First-principles data

compound  symmetry  case  observed  method  remark  result
L12 PdCu3  Pm-3m  -2% uniaxial strain along [111]  unstrained PdCu3 (Pm-3m): volume = 12.56 Å³/atom (diffraction)  vdW-DF2  -  cell volume per atom 14.1 Å3/atom
Sn3Pd12Sb  Fmm2  -  -  PET-MAD-S 1.6 (machine-learned potential)  -  formation enthalpy -0.47 eV/atom
ErKO2  R-3m  uniaxially strained by +1.6% along [0001]  unstrained ErKO2 (α-NaFeO2 type, R-3m): a = 3.43, c = 18.58 Å (X-ray powder diffraction), density = 6.25 g/cm³ (X-ray density)  PBEsol  doubtful: the cells may be in different spin or electronic states, so their differences needn't come from the stated change  a-axis length 3.403 Å; ρ_calc 6.330 g/cm³; mean nearest-neighbour (NN) spacing 2.403 Å; minimum distance from K to its nearest neighbors 2.780 Å; distance from K to its farthest first-shell neighbor 2.780 Å; average lateral strain -0.540 %
Ca2CuGa3Al4  P-4m2  -  -  vdW-DF3-opt1  -  electronic density of states near the Fermi level (within about 0.2 eV) 0.218 states/eV per atom
C2Cl3N  P21/c  1.5 GPa  -  r²SCAN+D3(BJ)-ATM  -  hole effective mass (harmonic mean over directions) 2.887 m_0
LuOH  F-43m  -  -  MACE-MPA-0 (machine-learned potential)  without LO-TO splitting  highest optical phonon frequency at Γ 1044 cm-1
Sr2CrTaO6  P4/mbm  no spin  -  r2SCAN  -  cell volume per atom 12.1 Å3/atom
Ni2Rb3F9  P63/mmc  -  -  r2SCAN  -  largest atomic spin magnetic moment 1.010 μB
La5Cd2Sn  I4/mcm  -2.4% biaxial strain in the (001) plane  -  PET-OMat-S (machine-learned potential)  -  cell volume per atom 32.0 Å3/atom
Ni6PdIr2Fe3  Pmm2  -  -  MACE-MPA-0 (machine-learned potential)  -  GH 103.5 GPa; polycrystalline Young's modulus (Hill) 267.3 GPa; VRH Poisson's ratio 0.292; speed of sound (longitudinal, polycrystalline) 5.559 km s⁻¹; polycrystalline transverse sound velocity 3.014 km s⁻¹; θD from elastic constants 434.0 K
W2CrSe4Te2  P3m1  at 8 GPa  -  HSE03  -  theoretical minimum vertical band gap 1.192 eV
TiHf4N4  I4/m  -  -  r2SCAN  -  electronic density of states near the Fermi level (within about 0.2 eV) 0.436 states/eV per atom
Pb3Be3S2Se4  Cm  -  -  r2SCAN  -  average nearest-neighbor distance at the 4-coordinate Be site 2.279 Å
RuCr  Pm-3m  -  -  BEEF-vdW  -  incompressibility 213 GPa
In2CuAg2Co  P3m1  -  -  LDA  doubtful: it includes the strain energy of another functional's geometry  formation enthalpy 0.20 eV/atom
Be2Ge2P3As  C2  -  -  PBEsol  -  hole effective mass (harmonic mean over directions) 0.242 m_0; GH 62.31 GPa; polycrystalline Young's modulus (Hill) 150.6 GPa; VRH Poisson's ratio 0.208; speed of sound (longitudinal, polycrystalline) 6.619 km s⁻¹